Computed values

| Compound | Space group | Case | Method | Remark | Calculated band gap [eV] | experiment |
|---|---|---|---|---|---|---|
| CsCl-type cesium bromide | - | (110)-oriented surface, 6.0 Å thick | DFT-PBEsol | - | 4.02 | bulk CsBr (CsCl type, Pm-3m): band gap 7.3 eV (mostly low-temperature values) |
| intermetallic RuAl$_{2}$ | I4/mmm, #139 | (100)-oriented surface, 12.5 Å thick | DFT-HSE06 | - | 0.00 | bulk RuAl2 (Fddd): band gap 0.3 eV (polycrystal, 95% dense, Arrhenius fit of resistivity above 500 K) |
| rocksalt magnesium oxide | - | - | DFT (LDA) | - | 5.05 | band gap 7.8 eV |
| ZnO (zinc oxide) | - | thin film exposing the (110) face, t ≈ 9 Å, outermost Zn atoms replaced with Mg | HSEsol | - | 2.33 | - |
| ZrSSe | P3m1, #156 | nanosheet, number of layers: 5 | HSE06@PBE | doubtful: the k-mesh, or the interpolation on it, may be too coarse | 1.19 | bulk ZrSSe (alloy, P-3m1): band gap 1.32 eV (optical absorption) |
| CdMg$_{3}$S$_{3}$Se | R3m, #160 | - | DFT-HSE06 | - | 3.41 | - |
| Be6MnFeCo2Zn6 | I-42m | - | vdW-DF-cx | - | 0.00 | - |
| LiF | Fm-3m | (110) surface, 12.9 Å film | LDA (VWN) | - | 6.38 | bulk LiF (Fm-3m): band gap 14.2 eV (bulk) |